Computed values

rock-salt SnSe (Fm-3m), -0.8% biaxial strain in the (001) plane / PBEsol / lowest ω_opt(Γ) (< 0 if imaginary): 41.21 cm⁻¹
hexagonal diamond Sn (P63/mmc), -1% biaxial strain in the (11-20) plane / GFN1-xTB (tight binding) / lowest ω_opt(Γ) (< 0 if imaginary): 18.55 cm⁻¹
BiRuO3 (R3c) / MACE-MPA-0 (machine-learned potential) / lowest ω_opt(Γ) (< 0 if imaginary): 89.63 cm⁻¹
ClSbSr2 (P4/mmm, No. 123) / PBEsol / lowest ω_opt(Γ) (< 0 if imaginary): -28.24 cm⁻¹
Hf2LaNaO6 (Amm2, No. 38) / MACE-MPA-0 (machine-learned potential) / lowest ω_opt(Γ) (< 0 if imaginary): -48.09 cm⁻¹
Ga2SeS (P63mc), +0.75% biaxial strain in the (0001) plane / PBE+D3(BJ) / lowest ω_opt(Γ) (< 0 if imaginary): 24.54 cm⁻¹
Hg2SSe3Zn2 (Pm, No. 6) / SevenNet-l3i5 (machine-learned potential) / lowest ω_opt(Γ) (< 0 if imaginary): 20.83 cm⁻¹
CGe2PbSi2 (Imm2, No. 44) / PBE / lowest ω_opt(Γ) (< 0 if imaginary): 40.43 cm⁻¹
TaNb3Co12 (Pmm2) / SevenNet-0 (machine-learned potential) / lowest ω_opt(Γ) (< 0 if imaginary): 54.75 cm⁻¹
K6CTe (P-6m2) / MACE-MPA-0 (machine-learned potential) / lowest ω_opt(Γ) (< 0 if imaginary): -50.31 cm⁻¹
AgAuGa4 (Pmn21, No. 31) / PET-OMAD-S (machine-learned potential) (remark: doubtful: it relaxed to a cell whose proportions differ from the given one's by over 8%) / lowest ω_opt(Γ) (< 0 if imaginary): 19.40 cm⁻¹
Cu2AlGaO4 (P-3m1) / PBE / lowest ω_opt(Γ) (< 0 if imaginary): 60.99 cm⁻¹ / average high-frequency dielectric constant: 5.643 / direction-averaged n(0): 2.375
BiO2Y2 (I4/mmm, No. 139) / LDA / lowest ω_opt(Γ) (< 0 if imaginary): 64.28 cm⁻¹
Si2Sr (P4132, No. 213) / PBE / lowest ω_opt(Γ) (< 0 if imaginary): 61.12 cm⁻¹
graphite (C) (P63/mmc, No. 194), ε_biax = +1% in the (0001) plane, all other strains zero / LDA / lowest ω_opt(Γ) (< 0 if imaginary): 44.60 cm⁻¹
BSb, two-dimensional (2D) nanosheet / PBEsol / lowest ω_opt(Γ) (< 0 if imaginary): -163.4 cm⁻¹
Cd7HgS6Te2 (P3m1, No. 156) / SevenNet-0 (machine-learned potential) / lowest ω_opt(Γ) (< 0 if imaginary): 15.16 cm⁻¹
Si7Sn (Pm, No. 6), (100) plane strained biaxially by +0.75% / GFN1-xTB (tight binding) / lowest ω_opt(Γ) (< 0 if imaginary): 45.47 cm⁻¹
Ag3Ga3Sn2 (Pmm2, No. 25) / PET-OMAD-S (machine-learned potential) / lowest ω_opt(Γ) (< 0 if imaginary): 30.13 cm⁻¹
VMoP2 (P-6m2) / MACE-MPA-0 (machine-learned potential) / lowest ω_opt(Γ) (< 0 if imaginary): 80.90 cm⁻¹
BGe2Ta (P3m1, No. 156) / PBEsol / lowest ω_opt(Γ) (< 0 if imaginary): 115.2 cm⁻¹
AlSbP2Cl2 (P2/m) / SevenNet-l3i5 (machine-learned potential) (remark: doubtful: it relaxed to a cell whose proportions differ from the given one's by over 8%) / lowest ω_opt(Γ) (< 0 if imaginary): -56.05 cm⁻¹
1T-RhTe2 (P-3m1) / PBE / lowest ω_opt(Γ) (< 0 if imaginary): 105.8 cm⁻¹
CdScGaC2 (P-4m2) / SevenNet-0 (machine-learned potential) / lowest ω_opt(Γ) (< 0 if imaginary): 86.68 cm⁻¹
AsInNV (P3m1, No. 156) / PET-OMat-S (machine-learned potential) / lowest ω_opt(Γ) (< 0 if imaginary): -48.82 cm⁻¹
γ-Si3N4 (Fd-3m) / r2SCAN / lowest ω_opt(Γ) (< 0 if imaginary): 319.6 cm⁻¹ / average high-frequency dielectric constant: 4.904 [experimental value: Si3N4 (P63/m): electronic permittivity = 4]
BiFe2O6Ru (R3, No. 146) / SevenNet-l3i5 (machine-learned potential) / lowest ω_opt(Γ) (< 0 if imaginary): 98.07 cm⁻¹
BGaP2 (P3m1, No. 156), (0001) plane strained biaxially by +1.6% / PET-OMat-S (machine-learned potential) / lowest ω_opt(Γ) (< 0 if imaginary): 118.5 cm⁻¹
Si3C (P-4m2), +2.4% biaxial strain in the (001) plane / PBEsol / lowest ω_opt(Γ) (< 0 if imaginary): 181.4 cm⁻¹
GeHfO4 (P-6m2, No. 187) / MACE-MPA-0 (machine-learned potential) / lowest ω_opt(Γ) (< 0 if imaginary): -114.9 cm⁻¹
HgZnSe2 (P3m1), at 1 GPa / PBE / lowest ω_opt(Γ) (< 0 if imaginary): 29.41 cm⁻¹
Al3BN4 (P-43m), +1.2% biaxial strain in the (001) plane / PBEsol / lowest ω_opt(Γ) (< 0 if imaginary): 328.4 cm⁻¹ / average high-frequency dielectric constant: 4.913 / direction-averaged n(0): 2.216 / birefringence Δn (ne − no): 0.001